DFT results

HISS gives Sb substituting for Pd (site 2 of 2) in Ba2CaPd3O6 (Fmmm) (1 in 6) a theoretical widest gap near the Fermi level of 3.504 eV, a theoretical gap between filled and empty levels of 3.504 eV, a net spin moment of the cell of 1 μB and a largest spin moment on one atom of 0.742 μB.

rSCAN predicts that Zn2Ge2Sb3P (C2, #5) (remark: doubtful: it includes the strain energy of another functional's geometry) has an energy of mixing from ZnGeP2 and ZnGeSb2 in the I-42d structure of 27.99 meV/atom.

PBEsol predicts that the (010) surface of Cd2HgTe3 (Imm2) (6.9 Å film) has an electron affinity of 3.8 eV.

HSE06 predicts that a neutral tin-on-sulfur antisite (SnS) in Pb3SnSSe3 (Amm2, #38) (supercell size: 32 atoms) has a theoretical gap between filled and empty levels of 0.000 eV.

vdW-DF-C09 predicts that a potassium substitutional on barium (KBa) in Ba2Nb5O9 (P4/mmm, #123) (1/4 substitution) has a density of states within about 0.4 eV of the Fermi level of 0.217 states/eV per atom.

PBEsol predicts that MgCd2Sn2Se5 (R3m, #160) (remark: without LO-TO splitting) has a highest zone-center phonon of 242 cm⁻¹.

r2SCAN+SOC predicts that an aluminum substitutional on silicon (AlSi) in CeSi2 (I41/amd, #141) (1/20 substitution) has a density of states within about 0.4 eV of the Fermi level of 1.954 states/eV per atom.

PET-OMat-S (machine-learned potential) predicts that Pt4NiAl4Co (Amm2) has a shear modulus (Hill average) of 46.70 GPa, a Young's modulus (Hill average) of 129.0 GPa, a highest zone-centre vibration of the computed cell of 344.7 cm⁻¹, a Poisson's ratio (Hill average) of 0.381, a longitudinal speed of sound in a polycrystal of 4.492 km/s and a transverse speed of sound in a polycrystal of 1.971 km/s.

PBEsol gives a cadmium substitutional on tantalum (CdTa) in CrB-type TaB (1/14 substitution) a density of states within about 0.4 eV of the Fermi level of 0.239 states/eV per atom.

PBEsol predicts that InAlGaN3 (Pmn21, #31) has an electron effective mass of 0.16 electron masses.

PBEsol predicts that ZnWO4 (P2/c) has a theoretical widest gap near the Fermi level of 2.854 eV and a theoretical gap between filled and empty levels of 2.854 eV.

PBEsol gives Zn substituting for Ag in AgAlSe2 (P-4m2) (1 in 8) a substitution energy of 0.4 eV.

r2SCAN gives cherepanovite (RhAs) a lattice constant a of 5.679 Å, a lattice constant b of 3.612 Å, a lattice constant c of 6.094 Å, a density of 9.449 g/cm³, a mean distance to the nearest neighbour of 2.427 Å and a shortest distance between two atoms of 2.427 Å. In experiments on it, a = 5.65, b = 3.6, c = 6.06 Å (on the paper's own axes) and the density is 9.72 g/cm³ (cherepanovite, natural mineral with minor Ru, Pt, Ni, calculated from X-ray cell).

vdW-DF-C09 gives a neutral nitrogen-on-carbon antisite (NC) in Nb2CN (P-6m2, #187) (supercell size: 32 atoms) a density of states within about 0.4 eV of the Fermi level of 0.384 states/eV per atom.

LDA predicts that the (10-10) surface of VSn (P6/mmm) (12.5 Å film) has a density of states within about 0.2 eV of the Fermi level of 0.816 states/eV per atom.

PBEsol predicts that the (001) surface of Pt5NiCu6 (Immm) (11.4 Å film) has a density of states within about 0.2 eV of the Fermi level of 1.069 states/eV per atom, a spin polarisation near the Fermi level of -26.02 % and a largest spin moment on one atom of 0.376 μB.

PBEsol gives VSn2(0001) surface (P6222, #180) (t_film = 12.1 Å) (remark: doubtful) a work function of 4.2 eV.

LDA predicts that CuGe2As3 (Cm, #8) has a density of states within about 0.4 eV of the Fermi level of 0.129 states/eV per atom.

optPBE-vdW predicts that a silver substitutional on titanium (AgTi) (8-fold site) in D88 Ti5Si3 (1/30 substitution) has a density of states within about 0.4 eV of the Fermi level of 0.748 states/eV per atom.

HSE06 gives a molybdenum substitutional on ruthenium (Mo_Ru) in B2 VRu (Pm-3m, #221) (1/16 substitution) a substitution energy of -1.2 eV.

N12 predicts that a neutral Cd vacancy (site 2 of 3) in Cd3Zn3Se5Te (Cm) (36-atom cell, from the pure elements) (remark: doubtful: it includes the strain energy of another functional's geometry) has a formation energy of 3.0 eV.

r2SCAN gives K2Na2ZnCd3Bi2Sb2 (Cm) a mean distance from Cd to its 7 nearest neighbours of 3.116 Å and a mean distance from Zn to its 7 nearest neighbours of 3.079 Å.

r2SCAN+SOC gives Sr2SbSnP(010) surface (P21/m, #11) (t_film = 17.6 Å) (remark: doubtful: it includes the strain energy of another functional's geometry) a surface energy of 0.6 J/m².

r2SCAN+rVV10 predicts that a nickel substitutional on manganese (NiMn) in orthorhombic perovskite KMnF3 (Pnma, #62) (1/8 substitution) (remark: not the ground state) has a net spin moment of the cell of 37 μB and a largest spin moment on one atom of 4.435 μB.